Experiment gives C8H8N2S (P-1) a volume of 10.66 Å³/atom (298 K, diffraction). Calculations on C8H8N2S in P-1 with r2SCAN+rVV10 yield a volume per atom of 9.8 Å³ per atom.
Calculations on LaCoSn5 intermetallic in P4/mmm with r2SCAN meta-GGA yield a volume per atom of 24.2 Å³ per atom.
Calculations on FeRh5Cu2 in I4/mmm with r2SCAN meta-GGA yield a volume per atom of 13.1 Å³ per atom.
With r2SCAN+rVV10, we obtain for the lanthanum ruthenium telluride La5RuTe4 in I4/m a volume per atom of 32.9 Å³ per atom.
With r2SCAN meta-GGA, we obtain for SrZnGe in P63/mmc a volume per atom of 24.4 Å³ per atom.
Calculations on the calcium iron chromium oxide Ca2FeCrO5 in Pnma with r2SCAN+U yield a volume per atom of 12.2 Å³ per atom.
With r2SCAN meta-GGA, we obtain for Sc8CP3S4 in R-3m a volume per atom of 17.6 Å³ per atom.
With r2SCAN meta-GGA, we obtain for monoclinic double perovskite Sr2ScNbO6 a volume per atom of 13.1 Å³ per atom.